Computed values

## LaTh in Fd-3m, No. 227
r²SCAN+rVV10 results
total magnetic moment per atom: 0.00 μB per atom

## YRuAsO in P4/nmm, No. 129
DFT-r2SCAN results
D_calc: 7.14 g/cm³
formation energy ΔE_cp relative to the most competing phases: -31 meV/atom
atomisation energy per atom: 6.09 eV/atom
DOS(E_F): 0.24 per eV per atom

## Cu3Al in P63/mmc, No. 194
DFT-r2SCAN results
mean atomic volume: 12.1 Å³/atom

## TcOs2 in P63/mmc, No. 194
DFT-r2SCAN results
formation energy from the elements: -0.06 eV/atom

## K2(HTeO3)2·H2O in P21, No. 4
DFT-r2SCAN results
formation energy from the elements: -1.27 eV/atom

## TiGeSb in P4/nmm, No. 129
phonons alone in PBEsol, at 300 K results
300 K mean free path of conduction electrons: 8.6 nm

## KNa(IO3)2 in P21, No. 4
DFT-r2SCAN results
electronic dielectric constant: 3.09
frequency of the lowest-lying optic mode at the zone centre: 50 1/cm
highest zone-centre phonon wavenumber with the longitudinal-optical (LO) correction: 826 1/cm
average frequency of the IR-active modes: 82 1/cm

## Ba3In2O6 in I4/mmm, No. 139
DFT-r2SCAN results
total magnetic moment per atom: 0.00 μB per atom

## Zn2Mo3O8 in P63mc
DFT-r2SCAN results
D_calc: 6.36 g/cm³
formation energy ΔE_cp relative to the most competing phases: -31 meV/atom
atomisation energy per atom: 5.27 eV/atom

## NaTlBi2 in P4/mmm, No. 123
PET-OMAD, quasi-harmonic to first order (on a structure that the potential relaxed and DFT didn't) results
mean linear thermal expansivity at 300 K calculated with a machine-learned force field (MLFF): 28.3 ppm/°C
Grüneisen parameter γ at 300 K (MLIP): 2.06
axial thermal expansivity along a at T = 300 K using a machine-learned force field: 17.7 ppm/°C
α_b (300 K, MLIP): 17.7 ppm/°C
linear thermal expansion coefficient α_c at 300 K calculated with a machine learning interatomic potential: 49.3 ppm/°C

## Ga(NH2)I2 in P212121, No. 19
DFT-r2SCAN results
mean atomic volume: 25.7 Å³/atom

## BaNiO2 in Cmcm, No. 63
DFT-HSE06 results
calculated E_g (direct): 2.61 eV

## LiNb3I8 in P3m1, No. 156
r²SCAN+D4 results
formation energy from the elements: -0.73 eV/atom

## PbTiO3 in Amm2, No. 38
DFT-r2SCAN results
total magnetic moment per atom: 0.00 μB per atom

## ScAlF6 in P312
DFT-r2SCAN results
total magnetic moment per atom: 0.00 μB per atom

## tetragonal YOCl in P4/nmm, No. 129
DFT-HSE06 results
calculated E_g (direct): 6.43 eV

## Ba3Pd2Bi2S in R-3m, No. 166
DFT-r2SCAN results
mean atomic volume: 32.3 Å³/atom

## HfTi2 in P6/mmm, No. 191
DFT-PBEsol results
formation energy from the elements: -0.01 eV/atom

## HgSiSe3 in C2221, No. 20
r²SCAN+rVV10 results
D_calc: 5.76 g/cm³
formation energy ΔE_cp relative to the most competing phases: 21 meV/atom
atomisation energy per atom: 3.12 eV/atom

## NaMo2P4H in P21/m, No. 11
r²SCAN+rVV10 results
D_calc: 4.58 g/cm³
formation energy ΔE_cp relative to the most competing phases: 88 meV/atom
atomisation energy per atom: 4.15 eV/atom

## CeSiO4 in I41/amd
DFT-r2SCAN results
formation energy from the elements: -3.35 eV/atom
experimental value: formation enthalpy = -1972 kJ/mol (powder, 298 K, oxide melt solution calorimetry)

## Cd2Al3O6 in I-43m, No. 217
DFT-r2SCAN results
formation energy ΔE_cp relative to the most competing phases: 64 meV/atom

## Zr2NbAu in P42/mmc, No. 131
DFT (LDA) results
mean atomic volume: 18.7 Å³/atom

## alpha-AlO(OH)
DFT-r2SCAN results
D_calc: 3.40 g/cm³
formation energy ΔE_cp relative to the most competing phases: -22 meV/atom
atomisation energy per atom: 5.39 eV/atom
experimental value: density = 3.44 g/cm³ (diaspore, printed as specific gravity)